First-principles data

TiRu3CN3 (P3m1) by DFT (PBE) -> volumetric mass density 8.082 g/cm³, average distance from each atom to its closest neighbor 2.011 Å, lattice constant a 2.941 Å, cell parameter along the c axis 11.11 Å, mean Ru-site bond distance (CN = 6) 2.215 Å
LiBrF (I4/mmm) by DFT (PBEsol) -> volumetric mass density 3.441 g/cm³, average distance from each atom to its closest neighbor 1.995 Å, lattice constant a 3.351 Å, cell parameter along the c axis 18.20 Å, mean Li-site bond distance (CN = 5) 2.263 Å
Cu (Fm-3m) by DFT (PBE) -> volumetric mass density 8.838 g/cm³, average distance from each atom to its closest neighbor 2.565 Å, lattice constant a 3.628 Å, mean Cu-site bond distance (CN = 12) 2.565 Å [experiment: density = 8.9 g/cm³ (fcc), a = 3.61 Å (fcc, 298 K)]
YAlN2 (I4_1/amd) by DFT (PBE) -> volumetric mass density 4.963 g/cm³, average distance from each atom to its closest neighbor 2.046 Å, lattice constant a 4.738 Å, cell parameter along the c axis 8.581 Å, mean Al-site bond distance (CN = 6) 2.234 Å
Pb2ScTaO6 (P4/mmm) by DFT (PBE) -> volumetric mass density 8.869 g/cm³, average distance from each atom to its closest neighbor 2.160 Å, lattice constant a 4.084 Å, cell parameter along the c axis 8.264 Å, mean Sc-site bond distance (CN = 6) 2.080 Å
CdSnO2 (P4mm) by rev-vdW-DF2 -> volumetric mass density 6.276 g/cm³, average distance from each atom to its closest neighbor 2.224 Å, lattice constant a 3.973 Å, cell parameter along the c axis 4.411 Å, mean O-site bond distance (CN = 4) 2.227 Å
Ni3N4 (Fd-3m) by DFT (PBEsol) -> volumetric mass density 6.292 g/cm³, average distance from each atom to its closest neighbor 1.840 Å, lattice constant a 7.884 Å, mean N-site bond distance (CN = 4) 1.887 Å
Li2SnWO6 (R3) by DFT (PBE) -> volumetric mass density 6.391 g/cm³, average distance from each atom to its closest neighbor 1.954 Å, lattice constant a 5.184 Å, cell parameter along the c axis 13.81 Å, mean Sn-site bond distance (CN = 3) 2.044 Å
GaLu3O6 (Cm) by DFT (PBE) -> volumetric mass density 8.314 g/cm³, average distance from each atom to its closest neighbor 2.045 Å, lattice constant a 11.91 Å, b 3.331 Å, cell parameter along the c axis 7.265 Å, angle between the a and c axes of the conventional cell 106.8 deg
Ge3C2Si (P6_3/mmc) by DFT (PBEsol) -> volumetric mass density 5.886 g/cm³, average distance from each atom to its closest neighbor 2.224 Å, lattice constant a 3.140 Å, cell parameter along the c axis 17.84 Å, d_avg (Ge site to first-shell neighbours) 2.193 Å
MoTi2Cr2N5 (R3m) by DFT (PBE) -> volumetric mass density 6.464 g/cm³, average distance from each atom to its closest neighbor 2.087 Å, lattice constant a 2.996 Å, cell parameter along the c axis 36.25 Å, mean Mo-site bond distance (CN = 6) 2.182 Å
Y3Au4 (R-3) by r2SCAN meta-GGA -> volumetric mass density 11.20 g/cm³, average distance from each atom to its closest neighbor 2.900 Å, lattice constant a 13.42 Å, cell parameter along the c axis 6.018 Å, mean Y-site bond distance (CN = 10) 3.127 Å [experiment: a = 13.366, c = 5.964 Å (296 K, X-ray diffraction)]
CuCd2Zn5O8 (P3m1) by DFT (PBEsol) -> volumetric mass density 6.097 g/cm³, average distance from each atom to its closest neighbor 1.999 Å, lattice constant a 3.284 Å, cell parameter along the c axis 21.68 Å, mean Cu-site bond distance (CN = 4) 1.969 Å
Al3SbP2As2 (Fmm2) by DFT (PBE) -> volumetric mass density 3.546 g/cm³, average distance from each atom to its closest neighbor 2.436 Å, lattice constant a 7.954 Å, b 8.706 Å, cell parameter along the c axis 11.21 Å, mean Sb-site bond distance (CN = 4) 2.754 Å
SbB3N4 (Imm2) by PBE+D3(BJ) -> volumetric mass density 3.346 g/cm³, average distance from each atom to its closest neighbor 1.480 Å, lattice constant a 2.638 Å, b 12.85 Å, cell parameter along the c axis 6.155 Å, mean Sb-site bond distance (CN = 3) 2.236 Å
VSn2S3Se3 (P3m1) by PBE+D3(BJ) -> volumetric mass density 5.194 g/cm³, average distance from each atom to its closest neighbor 2.561 Å, lattice constant a 3.636 Å, cell parameter along the c axis 17.36 Å, mean V-site bond distance (CN = 6) 2.492 Å
Ba2MnCrO6 (P4/mmm) by DFT (PBEsol) (remark: not the ground state) -> volumetric mass density 6.766 g/cm³, average distance from each atom to its closest neighbor 2.095 Å, lattice constant a 3.876 Å, cell parameter along the c axis 7.801 Å, mean Cr-site bond distance (CN = 6) 1.936 Å
Ba2SrSeO6 (R-3) by DFT (PBEsol) -> volumetric mass density 6.142 g/cm³, average distance from each atom to its closest neighbor 2.097 Å, lattice constant a 5.901 Å, cell parameter along the c axis 14.45 Å, mean Se-site bond distance (CN = 6) 1.819 Å
Sb2O3 (Fdd2) by PBE+D3(BJ) -> volumetric mass density 4.826 g/cm³, average distance from each atom to its closest neighbor 1.983 Å, lattice constant a 9.609 Å, b 18.40 Å, cell parameter along the c axis 4.539 Å, mean Sb-site bond distance (CN = 3) 1.992 Å [experiment: Sb2O3 (phase not stated): density = 5.67 g/cm³ (printed as specific gravity)]
CoRu (Pmm2) by DFT (PBEsol) -> volumetric mass density 11.29 g/cm³, average distance from each atom to its closest neighbor 2.485 Å, lattice constant a 2.584 Å, b 3.587 Å, cell parameter along the c axis 7.615 Å, mean Ru-site bond distance (CN = 12) 2.562 Å
SnSTe (F-43m) by DFT (PBE) -> volumetric mass density 5.184 g/cm³, average distance from each atom to its closest neighbor 2.746 Å, lattice constant a 11.26 Å, mean Sn-site bond distance (CN = 3) 2.617 Å
CdSiN2 (P-6m2) by DFT (PBE) -> volumetric mass density 5.343 g/cm³, average distance from each atom to its closest neighbor 2.139 Å, lattice constant a 3.706 Å, cell parameter along the c axis 4.404 Å, mean Cd-site bond distance (CN = 5) 2.165 Å
In4AlNAs4 (Cm) by r2SCAN meta-GGA -> volumetric mass density 5.585 g/cm³, average distance from each atom to its closest neighbor 2.408 Å, lattice constant a 13.67 Å, b 4.029 Å, cell parameter along the c axis 10.08 Å, angle between the a and c axes of the conventional cell 121.0 deg
YAlSe3 (R-3c) by DFT (PBEsol) -> volumetric mass density 5.257 g/cm³, average distance from each atom to its closest neighbor 2.572 Å, lattice constant a 7.028 Å, cell parameter along the c axis 15.63 Å, mean Se-site bond distance (CN = 2) 2.520 Å
TiGa (P4/nmm) by r2SCAN meta-GGA -> volumetric mass density 5.994 g/cm³, average distance from each atom to its closest neighbor 2.820 Å, lattice constant a 2.837 Å, cell parameter along the c axis 8.095 Å, mean Ga-site bond distance (CN = 12) 2.840 Å
In8P3As5 (Pm), Pm order with 33% unlike pairs by r2SCAN meta-GGA -> volumetric mass density 5.245 g/cm³, average distance from each atom to its closest neighbor 2.597 Å, lattice constant a 7.384 Å, b 4.266 Å, cell parameter along the c axis 14.15 Å, angle between the a and c axes of the conventional cell 100.1 deg
TiPb2NbO6 (Pmm2) by r2SCAN meta-GGA -> volumetric mass density 8.392 g/cm³, average distance from each atom to its closest neighbor 2.098 Å, lattice constant a 4.010 Å, b 8.018 Å, cell parameter along the c axis 4.007 Å, mean Ti-site bond distance (CN = 6) 2.000 Å
CuO (Cmc2_1) by DFT (PBE) -> volumetric mass density 5.689 g/cm³, average distance from each atom to its closest neighbor 1.934 Å, lattice constant a 3.152 Å, b 5.466 Å, cell parameter along the c axis 5.391 Å, mean Cu-site bond distance (CN = 4) 1.964 Å [experiment: CuO (monoclinic, C2/c): density = 6.45 g/cm³ (293 K)]
In2O3 (C2/m) by DFT (PBE) -> volumetric mass density 6.384 g/cm³, average distance from each atom to its closest neighbor 2.088 Å, lattice constant a 13.30 Å, b 3.425 Å, cell parameter along the c axis 6.550 Å, angle between the a and c axes of the conventional cell 104.5 deg [experiment: In2O3 (bcc, Ia-3): density = 7.18 g/cm³]
MoN (I4/mmm) by PBE+D3(BJ) -> volumetric mass density 7.968 g/cm³, average distance from each atom to its closest neighbor 2.074 Å, lattice constant a 2.840 Å, cell parameter along the c axis 11.36 Å, shortest interatomic distance involving Mo 2.074 Å [experiment: MoN (hexagonal): density = 9.2 g/cm³ (298 K)]
NbC (P-6m2) by DFT (PBE) -> volumetric mass density 7.495 g/cm³, average distance from each atom to its closest neighbor 2.275 Å, lattice constant a 3.056 Å, cell parameter along the c axis 2.873 Å, mean C-site bond distance (CN = 6) 2.275 Å [experiment: NbC (Fm-3m): density = 7.78 g/cm³ (theoretical density)]
BaTiO3 (Pm-3m) by DFT-LDA -> volumetric mass density 6.346 g/cm³, average distance from each atom to its closest neighbor 2.132 Å, lattice constant a 3.937 Å, mean Ba-site bond distance (CN = 12) 2.784 Å [experiment: density = 6.017 g/cm³ (cubic, above 393 K), a = 3.996 Å (cubic perovskite)]